DFT results

ZnSnAsP [I2₁2₁2₁, orthorhombic], superlattice with a 1 + 1 repeat; DFT (r2SCAN); theoretical band gap Eg 0.76 eV
NiTi [P2₁/m, monoclinic]; PET-OMat-S (machine-learned potential); cell volume per atom 13.7 A^3/atom [measured: volume 13.73 Å³/atom (diffraction)]
Ti₄ZnGaN₂ [P-3m1, trigonal], superlattice with a 2 + 2 repeat; DFT (r2SCAN); cell volume per atom 13.0 A^3/atom
SnAsSe3, sheet, two layers, turned 180°, Se over a deeper Se; HSE06+D3(BJ); theoretical band gap Eg 0.00 eV
BaInSnH [P3m1, trigonal]; TASK; harmonic average of the effective mass of holes over crystal directions 0.085 m_e
TiNbCo₄ [Pmma, orthorhombic], superlattice with a 2 + 2 repeat; DFT (r2SCAN) (remark: doubtful); theoretical band gap Eg 0.00 eV
ScInTe₂ [P-3m1, trigonal], superlattice with a 1 + 1 repeat; DFT (PBEsol); cell volume per atom 29.6 A^3/atom
ScHfN2 [P4/mmm]; DFT (r2SCAN); density of states N(E) averaged over approximately EF ± 0.4 eV 0.209 states/eV per atom
wolframite-type magnesium molybdate; DFT (PBEsol) (remark: doubtful); harmonic average of the effective mass of holes over crystal directions 2.957 m_e
Ca₂SnPbAsP [Pm, monoclinic], superlattice with a 2 + 2 repeat; DFT (r2SCAN); theoretical band gap Eg 0.00 eV
Ga₂TeSe, two-dimensional crystal, 2L, θ = 180°, Se atop Te; PBEsol+D3(BJ); binding energy per unit area between the two layers 0.321 J/m2
tantalum diselenide (TaSe₂), two-dimensional crystal, parallel-stacked bilayer with Se directly above non-interfacial Se; rVV10; WF 4.84 eV
Pd₆SeS [Amm2, orthorhombic], superlattice with a 1 + 1 repeat; PET-MAD-S 1.6 (machine-learned potential); Debye temperature derived from elastic moduli 232.3 K
FeCoPt₆ [Fm-3m, cubic], superlattice with a 1 + 1 repeat; DFT (r2SCAN); theoretical band gap Eg 0.00 eV
V₂RuPt [Pmmm, orthorhombic], superlattice with a 3 + 3 repeat; DFT (PBEsol); cell volume per atom 13.5 A^3/atom
Sc4Zn2SeS [C2/m], 2 + 2 superlattice; DFT (r2SCAN); cell volume per atom 19.2 A^3/atom